Within PET-OMat-S (machine-learned potential), rhombohedral Mo6NiS8 (R-3, No. 148) is found to have a volume of 17.8 Å³ per atom.
InAlSb2 (Cm) was studied in GGA-PBE, where its volume equals 26.0 Å³ per atom.
trigonal CdTe3Zn2 (P3m1, No. 156) was studied in GGA-PBE, where its volume equals 31.7 Å³ per atom.
rhombohedral CNNb2 (R-3m, No. 166) was studied in PET-OMAD-S (machine-learned potential), where its volume equals 10.8 Å³ per atom.
Within GGA-PBE, cubic GeHf3O8 (P-43m, No. 215) (+1% biaxial strain in the (111) plane) is found to have a volume of 10.9 Å³ per atom.
Within GGA-PBEsol, tetragonal AuInO (P4/mmm, No. 123) is found to have a volume of 17.1 Å³ per atom.
tetragonal Al2GeNi9 (P4/mmm, No. 123) (+0.75% biaxial strain in the (100) plane) was studied in SevenNet-l3i5 (machine-learned potential), where its volume equals 11.3 Å³ per atom.
Within PBE+D3(BJ), trigonal S2Se4Ti2V (P3m1, No. 156) (+0.75% uniaxial strain along [1-100]) is found to have a volume of 19.2 Å³ per atom.
tetragonal Ruddlesden-Popper Hf2O7Sr3 (at 4.5 GPa) was studied in r2SCAN meta-GGA, where its volume equals 14.2 Å³ per atom.
Within GGA-PBEsol, cubic Br3ClNa4 (Pm-3m, No. 221) (at 1 GPa) is found to have a volume of 24.2 Å³ per atom.
Ta2Nb2V2C5N (Pm) (-1% biaxial strain in the (001) plane) was studied in PET-OMat-S (machine-learned potential), where its volume equals 11.2 Å³ per atom.
monoclinic AlO6RuTi2 (C2/m, No. 12) (at 12 GPa) was studied in PET-OMat-S (machine-learned potential), where its volume equals 10.6 Å³ per atom.
rhombohedral Ni3PbS2Sn (R-3m, No. 166) was studied in GGA-PBE, where its volume equals 17.6 Å³ per atom.
cubic AlCMn3 (Pm-3m, No. 221) was studied in GGA-PBEsol, where its volume equals 10.6 Å³ per atom.
zinc-blende aluminum antimonide was studied in DFT-LDA, where its volume equals 28.8 Å³ per atom. When it is measured, the volume is 28.86 Å³/atom (diffraction).
cubic Laves phase lanthanum dialuminide (Fd-3m, No. 227) (at 3 GPa) was studied in GGA-PBEsol, where its volume equals 21.0 Å³ per atom.
Within r2SCAN+D3(BJ), tetragonal Al6AsP5 (P-4m2, No. 115) is found to have a volume of 20.7 Å³ per atom.
monoclinic H4KN2Na (Pm, No. 6) (at 3 GPa) was studied in DFT-LDA, where its volume equals 9.5 Å³ per atom.
tetragonal AlCa3N3 (P4/mmm, No. 123) was studied in MACE-MPA-0 (machine-learned potential), where its volume equals 16.5 Å³ per atom.
Within GGA-PBEsol, orthorhombic GeO4Zr (Cmmm, No. 65) (-1% uniaxial strain along [010]) is found to have a volume of 11.0 Å³ per atom. In the lab, unstrained GeO4Zr (I41/a) shows a volume of 10.41 Å³/atom (diffraction).
trigonal Co2NiPt (P3m1, No. 156) was studied in EAM (force field), where its volume equals 11.9 Å³ per atom.
YNi2P2 (I4/mmm) was studied in PET-OMat-S (machine-learned potential), where its volume equals 14.1 Å³ per atom.
marcasite-type ruthenium diantimonide was studied in SevenNet-l3i5 (machine-learned potential), where its volume equals 21.9 Å³ per atom. When it is measured, the volume is 21.05 Å³/atom (diffraction).
Within PET-OMat-S (machine-learned potential), tetragonal Fe2PdPt (P4mm, No. 99) is found to have a volume of 13.9 Å³ per atom.
rhombohedral CoLiOSe (R3m, No. 160) was studied in GGA-PBEsol, where its volume equals 12.4 Å³ per atom.
monoclinic NbP2Ta (Pc, No. 7) (+1% biaxial strain in the (001) plane) was studied in PET-OMat-S+D3(BJ) (machine-learned potential), where its volume equals 15.7 Å³ per atom.
monoclinic Co2Ge8NiPt (C2/m, No. 12) (+1.6% biaxial strain in the (001) plane) was studied in GGA-PBEsol, where its volume equals 15.7 Å³ per atom.
tetragonal thallium antimony telluride (P4/mmm, No. 123) was studied in PET-OMat-S (machine-learned potential), where its volume equals 31.0 Å³ per atom. In the lab, TlSbTe2 (R-3m) shows a volume of 32.93 Å³/atom (diffraction).
Within PBEsol+D3(BJ), Al3P2As (P3m1) is found to have a volume of 20.8 Å³ per atom.
Within DFT-LDA, tetragonal titanium oxydichloride (P4/mmm, No. 123) is found to have a volume of 20.5 Å³ per atom.
Within GGA-PBEsol, monoclinic NbO6ScSr2 (C2/c, No. 15) is found to have a volume of 12.9 Å³ per atom.
rhombohedral HgTe2Zn (R3m, No. 160) was studied in GGA-PBEsol, where its volume equals 31.2 Å³ per atom.